DFT-PBEsol gives a slab model of the (100) surface of BaCaZn (thickness t ≈ 14 Å (ordered-cell indices)) a lattice constant a of 3.858 angstrom, a cell parameter along the b axis of 13.70 angstrom, a mean NN distance of 3.173 angstrom and a thickness d from the bottommost to the topmost atom of 11.65 angstrom.
rVV10 gives VPt₃S₃Se₅ (space group Cm, monoclinic) a lattice constant a of 12.66 angstrom, a cell parameter along the b axis of 3.660 angstrom, a c lattice constant of 12.59 angstrom and a β angle of the conventional unit cell of 119.9 deg.
DFT (r2SCAN) predicts that niobium at the titanium position in Ti₂Ni₂Ag (space group P4/mbm, tetragonal) (substituted fraction x = 1/12) has a lattice constant a of 6.928 angstrom, a c lattice constant of 2.953 angstrom, a mean distance between the dopant and its 6 nearest neighbours of 2.547 angstrom and a relative change in volume per atom of 0.449 %.
DFT (r2SCAN) gives Na₂MnSnSe₄ (space group I4̄, tetragonal) a lattice constant a of 6.768 angstrom and a c lattice constant of 10.19 angstrom.
DFT (r2SCAN) gives palladium at the rhodium position (11-fold site) in ZrRh₅Si (space group P4/mmm, tetragonal) (substituted fraction x = 1/20) a lattice constant a of 3.968 angstrom, a c lattice constant of 6.648 angstrom, a mean distance between the dopant and its 2 nearest neighbours of 2.435 angstrom and a relative change in volume per atom of 0.232 %.
DFT (r2SCAN) gives Sr₁₈Al₁₇SnSi₃₆ (space group R3m, rhombohedral) a lattice constant a of 12.39 angstrom and a c lattice constant of 37.36 angstrom.
DFT (r2SCAN) predicts that Ti₄Al (space group C2/c, monoclinic) has a lattice constant a of 7.156 angstrom, a cell parameter along the b axis of 13.26 angstrom and a c lattice constant of 4.464 angstrom.
r2SCAN+rVV10 gives arsenic at the selenium position in W₂SSeTe₂ (space group P3m1, trigonal) (substituted fraction x = 1/4) a lattice constant a of 3.396 angstrom, a c lattice constant of 13.41 angstrom, a mean distance between the dopant and its 3 nearest neighbours of 2.519 angstrom and a relative change in volume per atom of -0.548 %.
DFT-PBEsol predicts that tungsten at the titanium position in Heusler TiCo₂Al (space group Fm3̄m, cubic) (x_W = 12.5%) has a lattice constant a of 5.775 angstrom, a mean distance between the dopant and its 8 nearest neighbours of 2.481 angstrom and a relative change in volume per atom of 0.672 %.
DFT (r2SCAN) gives GaAlPSb (space group P2/m, monoclinic) a lattice constant a of 7.157 angstrom, a cell parameter along the b axis of 4.121 angstrom and a c lattice constant of 7.177 angstrom.
DFT-PBEsol predicts that a slab model of the (100) surface of BaPtGa₃ (thickness ≈ 11 Å) has a lattice constant a of 4.473 angstrom, a cell parameter along the b axis of 10.62 angstrom, a mean NN distance of 2.694 angstrom and a thickness d from the bottommost to the topmost atom of 9.201 angstrom.
DFT-PBEsol predicts that tungsten at the tantalum position in TaZn₃ (space group P4/mmm, tetragonal) (substituted fraction x = 1/8) has a lattice constant a of 2.829 angstrom, a c lattice constant of 7.238 angstrom, a mean distance between the dopant and its 12 nearest neighbours of 2.776 angstrom and a relative change in volume per atom of -0.423 %.
DFT (r2SCAN) predicts that Ta4WMo (space group P4/mmm) has a lattice constant a of 3.236 angstrom, a c lattice constant of 9.841 angstrom, a density of 16.17 g cm⁻³, a mean NN distance of 2.776 angstrom and a minimum interatomic distance of 2.771 angstrom.
DFT (r2SCAN) predicts that selenium at the tellurium position (next to 4 Cd) in Cd₃HgTe₄ (space group Amm2, orthorhombic) (substituted fraction x = 1/16) has a lattice constant a of 4.640 angstrom, a cell parameter along the b axis of 9.246 angstrom, a c lattice constant of 13.01 angstrom, a mean distance between the dopant and its 4 nearest neighbours of 2.691 angstrom and a relative change in volume per atom of -1.231 %.
Measurements on Sr4Bi2O (I4/mmm) find a = 4.995 Å (single crystal, 298 K, single-crystal X-ray diffraction). DFT (r2SCAN) gives Sr₄Bi₂O (space group I4/mmm, tetragonal) a lattice constant a of 5.030 angstrom, a c lattice constant of 17.55 angstrom, a density of 5.866 g cm⁻³, a mean NN distance of 2.889 angstrom and a mean Bi–neighbor distance (9 nearest neighbors) of 3.531 angstrom.
DFT (r2SCAN) predicts that Sc₂SbBi (space group Pbcm, orthorhombic) has a lattice constant a of 8.409 angstrom, a cell parameter along the b axis of 7.281 angstrom and a c lattice constant of 7.005 angstrom.
Experimentally, GdTaO4 (P2/c) has a = 5.17 Å (on the paper's own axes). DFT-PBEsol predicts that M'-gadolinium tantalate has a lattice constant a of 5.149 angstrom, a cell parameter along the b axis of 5.474 angstrom and a c lattice constant of 5.331 angstrom.
DFT-PBEsol gives MnFe2Ni2 (space group C2/m) (remark: doubtful) a lattice constant a of 4.222 angstrom, a cell parameter along the b axis of 2.437 angstrom, a c lattice constant of 10.13 angstrom, a density of 9.142 g cm⁻³, a mean NN distance of 2.432 angstrom and a mean Ni–neighbor distance (12 nearest neighbors) of 2.452 angstrom.
DFT (r2SCAN) gives gold at the titanium position in Ti₂ZnN MAX phase (substituted fraction x = 1/16) a lattice constant a of 3.002 angstrom, a c lattice constant of 13.53 angstrom, a mean distance between the dopant and its 3 nearest neighbours of 2.517 angstrom and a relative change in volume per atom of 1.474 %.
DFT (r2SCAN) predicts that vanadium at the titanium position (next to 3 C) in Ti₄Ga₂CN (space group P3̄m1, trigonal) (substituted fraction x = 1/16) has a lattice constant a of 3.025 angstrom, a c lattice constant of 13.23 angstrom, a mean distance between the dopant and its 3 nearest neighbours of 2.025 angstrom and a relative change in volume per atom of -1.034 %.
As measured, SrWO4 (I41/a) has a = 5.4, c = 11.91 Å (scheelite type) and a density of 6.372 g/cm³ (tetragonal, X-ray). hybrid DFT (HSE06) predicts that scheelite strontium tungstate (space group I4₁/a, tetragonal) has a lattice constant a of 5.447 angstrom, a c lattice constant of 11.99 angstrom, a density of 6.260 g cm⁻³, a mean NN distance of 1.914 angstrom and a minimum interatomic distance of 1.778 angstrom.
DFT (r2SCAN) predicts that iron at the germanium position (6-fold site) in CaGe₂O₅ (space group Pbam, orthorhombic) (substituted fraction x = 1/8) has a lattice constant a of 7.336 angstrom, a cell parameter along the b axis of 8.282 angstrom, a c lattice constant of 5.740 angstrom, a mean distance between the dopant and its 6 nearest neighbours of 1.934 angstrom and a relative change in volume per atom of 0.462 %.
DFT (r2SCAN) gives NiAg7 (space group Fm-3m) a lattice constant a of 8.064 angstrom.
DFT (r2SCAN) predicts that arsenic at the silicon position (next to 4 Mo, 2 Si and 4 Ti) in Ti₄Mo₂Si₅ (space group C2/c, monoclinic) (substituted fraction x = 1/20) has a lattice constant a of 9.219 angstrom, a cell parameter along the b axis of 16.48 angstrom, a c lattice constant of 5.030 angstrom, a mean distance between the dopant and its 10 nearest neighbours of 2.688 angstrom and a relative change in volume per atom of 0.380 %.